Computed values

- TiClI3 (No. 186), at p = 6 GPa: HSE06+D3 calculated smallest direct gap 2.014 eV
- ordered LaSb0.75As0.25 (No. 221): DFT-LDA shear modulus (Hill average) 34.99 GPa, Young's modulus (Hill average) 88.80 GPa, highest zone-centre vibration of the computed cell 153.1 cm⁻¹, energy of mixing from LaSb and LaAs in the Fm-3m structure 33.03 meV/atom, Poisson's ratio (Hill average) 0.269, longitudinal speed of sound in a polycrystal 4.115 km/s
- AlB4N5 (No. 119): LAK calculated smallest direct gap 4.724 eV
- BaPb3SbSe2Br (No. 71): PET-OMAD-S (machine-learned potential) formation energy -0.73 eV per atom
- Sc6Si2GeSe3 (C2/m): r2SCAN meta-GGA formation energy -1.37 eV per atom
- Zr2CAs (No. 194), fixed Ti2CAs cell: DFT-LDA density of states within about 0.2 eV of the Fermi level 0.445 states/eV per atom
- Cd3S2Se (No. 71), at p = 1.5 GPa: rSCAN calculated band gap 0.28 eV
- La-Zn-Al compound LaZn3Al (No. 107): SCAN+rVV10 volume 19.2 Å³ per atom
- Ra2LaBiO6 (C2/m): r2SCAN meta-GGA (remark: without LO-TO splitting) highest zone-center phonon 650 cm⁻¹
- CdHg5S2Se4 (No. 1), (001) biaxial strain, ε = +0.5%: DFT (PBEsol) energy relative to the unstrained cell 0.319 meV/atom, mean in-plane stress, positive in tension 0.369 GPa
- Cd3ZnTe4 (Amm2), +1.5% uniaxial strain along [100]: HLE16 calculated smallest direct gap 1.536 eV
- Ge3C (No. 166): DFT (PBEsol) lowest optical phonon at the zone centre (negative if imaginary) 49.41 cm⁻¹
- Pb2HgSe2Te (P-3m1): WC (remark: doubtful: the gap is so narrow that the bands may be crossed or inverted) calculated band gap 0.02 eV
- delta-NbNi3, (010) biaxial strain, ε = +0.8%: r2SCAN meta-GGA volume 12.2 Å³ per atom; vs expt.: unstrained NbNi3 (Pmmn): volume = 12.32 Å³/atom (diffraction)
- Co-Zn-Sn-Pb compound Co6Zn3Sn2Pb (No. 71): DFT (PBEsol) density of states within about 0.4 eV of the Fermi level 0.702 states/eV per atom, spin polarisation near the Fermi level 5.38 %, shear modulus (Hill average) 36.54 GPa, Young's modulus (Hill average) 102.2 GPa, highest zone-centre vibration of the computed cell 244.7 cm⁻¹, largest spin moment on one atom 0.273 μB
- BeHgZn2S4 (beryllium mercury zinc sulfide) (No. 160): DFT (PBEsol) electron effective mass 0.16 electron masses